First-principles data

compound & symmetry & system & functional & result & experiment \\
\hline
TiAl3-type Pt$_3$V & - & +2.4% biaxial strain in the (001) plane & PBEsol & a 3.931 Å; cell parameter along the c axis 7.596 Å; crystal density 18.00 g cm⁻³; average nearest-neighbour interatomic distance 2.733 Å; shortest Pt–neighbor distance in the first coordination shell 2.733 Å; longest Pt bond length in the first coordination shell 2.780 Å & unstrained Pt3V (TiAl3 type (DO22), I4/mmm): a = 3.86 Å \\
BaGe$_2$Mn$_2$ & I4/mmm, no. 139 & spins alternating (001) planes & PBEsol & a 4.043 Å; cell parameter along the c axis 12.40 Å; crystal density 6.431 g cm⁻³; average nearest-neighbour interatomic distance 2.594 Å & BaGe2Mn2 (I4/mmm): a = 4.473, c = 10.98 Å (270 K, neutron powder diffraction) \\
TiNbV2N4 & P4/mmm & -2% biaxial strain in the (110) plane & r²SCAN & a 2.980 Å; cell parameter along the c axis 8.279 Å; crystal density 6.747 g cm⁻³; average nearest-neighbour interatomic distance 2.041 Å; shortest Ti–neighbor distance in the first coordination shell 2.027 Å; longest Ti bond length in the first coordination shell 2.139 Å & - \\
HfSbS4 & C2/m & - & r²SCAN+D3(BJ) & a 13.41 Å; b-axis lattice constant 3.649 Å; cell parameter along the c axis 6.459 Å; crystal density 5.139 g cm⁻³; average nearest-neighbour interatomic distance 2.553 Å; angle between the a and c axes of the conventional cell 118.8 deg & - \\
Se$_3$Te$_3$WZr$_2$ & Cm, no. 8 & at 4 GPa & r²SCAN+rVV10 & a 18.88 Å; b-axis lattice constant 3.632 Å; cell parameter along the c axis 6.242 Å; crystal density 7.655 g cm⁻³; average nearest-neighbour interatomic distance 2.663 Å; ⟨d⟩ from the Zr site to its 6 NNs 2.732 Å & - \\
CuAu-ordered CuInS$_2$ & P-4m2, no. 115 & -1% uniaxial strain along [110] & HSE06 & a 3.933 Å; cell parameter along the c axis 5.535 Å; crystal density 4.704 g cm⁻³; average nearest-neighbour interatomic distance 2.372 Å; shortest S–neighbor distance in the first coordination shell 2.338 Å; longest S bond length in the first coordination shell 2.475 Å & unstrained CuInS2 (chalcopyrite, I-42d): density = 4.75 g/cm³; unstrained CuInS2 (P-4m2): a = 3.932, c = 5.498 Å (single crystal, single-crystal X-ray diffraction) \\
brookite TiO2 & Pbca & +1.5% biaxial strain in the (001) plane & r²SCAN & a 5.227 Å; b-axis lattice constant 9.333 Å; cell parameter along the c axis 5.379 Å; crystal density 4.043 g cm⁻³; average nearest-neighbour interatomic distance 1.903 Å; shortest Ti–neighbor distance in the first coordination shell 1.881 Å & TiO2 (oP24, Pbca): a = 9.19 Å (on the paper's own axes); unstrained TiO2 (brookite, Pbca): density = 4.1 g/cm³ (specific gravity) \\
AuBi$_2$K$_5$ & R-3m, no. 166 & - & HSE06 & a 6.065 Å; cell parameter along the c axis 29.52 Å; crystal density 4.292 g cm⁻³; average nearest-neighbour interatomic distance 3.307 Å & - \\